Simulation summary

PBEsol+SOC gives SrMn3O4 (strontium manganese oxide) (Cmmm, #65) a magnetization M of 1.37 μB/atom.
DFT (r2SCAN) predicts that the Co-Ni compound CoNi7 (I4/mmm, #139) has a magnetization M of 0.85 μB/atom.
DFT (r2SCAN) predicts that VTeS (P2/m, #10) (AFM, alternating (001) planes) has a magnetization M of 0.00 μB/atom.
PBEsol+SOC predicts that hexagonal gadolinium sesquioxide has a magnetization M of 2.78 μB/atom.
DFT-PBEsol gives NaNdO2 (R-3m) (at 6 GPa) a magnetization M of 0.75 μB/atom.
PBEsol+SOC gives MnCoGe (manganese cobalt germanide) (P63/mmc, #194) a magnetization M of 0.95 μB/atom. As measured, it has a saturation moment per atom of 0.9267 μB (hexagonal Ni2In-type, literature measurement).
SOGGA predicts that VPd6Au2 (C2/m) has a magnetization M of 0.08 μB/atom.
TASK predicts that PuSe2 (P4/nmm) (+1% biaxial strain in the (001) plane) has a magnetization M of 1.65 μB/atom.
WC predicts that CoPt2Pd (P4/mmm) (spins parallel) has a magnetization M of 0.75 μB/atom.
DFT (r2SCAN) gives the Fe-Sn-Al compound Fe7SnAl4 (P-3m1, #164) (same cell size and shape as Fe7GaAl4) a magnetization M of 1.33 μB/atom.
HSEsol predicts that the Co-Fe-Ni compound CoFe8Ni3 (P2/m, #10) has a magnetization M of 2.41 μB/atom.
DFT (r2SCAN) gives BaMn2PSb (I4mm, #107) (FM state) a magnetization M of 0.88 μB/atom.
hybrid DFT (HSE06) predicts that PuGe (plutonium germanide) (Pnma, #62) ((100) plane strained biaxially by +0.5%) has a magnetization M of 2.91 μB/atom.
WC predicts that HfNb2TiO8 (P2/m) has a magnetization M of 0.08 μB/atom.
DFT-PBEsol predicts that the Cu-Co compound CuCo3 (P-6m2, #187) has a magnetization M of 1.16 μB/atom.
DFT-PBEsol gives the Ti-Ir-Co compound Ti4IrCo (P4/mmm, #123) (sheared by +1.2% between the [100] and [001] axes) (remark: doubtful) a magnetization M of 0.03 μB/atom.
BLYP gives AgFeClBr3 (P1, #1) a magnetization M of 0.00 μB/atom.
DFT-PBEsol predicts that the Sc-Ti-Mn compound ScTiMn4 (F-43m, #216) (up-up-down-down spin configuration) has a magnetization M of 0.00 μB/atom.
DFT (r2SCAN) predicts that UPSe (P4/nmm, #129) (uniaxial ε_[001] = +2.4%, ε_⊥ = 0) has a magnetization M of 0.84 μB/atom. Experiment gives unstrained UPSe (I4/mmm) a saturation moment per atom of 0.3433 μB (5 K, spontaneous moment from easy-axis magnetisation).
DFT (LDA) predicts that KMn2F7 (potassium manganese fluoride) (Cmmm, #65) has a magnetization M of 0.80 μB/atom.
HISS predicts that TiMoWO9 (titanium molybdenum tungsten oxide) (P4mm, #99) has a magnetization M of 0.17 μB/atom.
PBEsol+SOC predicts that the U-Ru-Rh-Sn compound U3RuRh2Sn3 (P-6, #174) ((0001) plane strained biaxially by +1.5%) has a magnetization M of 0.52 μB/atom.
DFT (r2SCAN) gives ordered SrMn2Si1.5Ge0.5 (Amm2, #38) (under 2 GPa pressure) (remark: doubtful: the run may have ended in a false, metastable or unconverged electronic or spin state) a magnetization M of 0.96 μB/atom.
OFR2 predicts that TaMn2AlB4 (tantalum manganese aluminum boride) (Pmmm, #47) has a magnetization M of 0.44 μB/atom.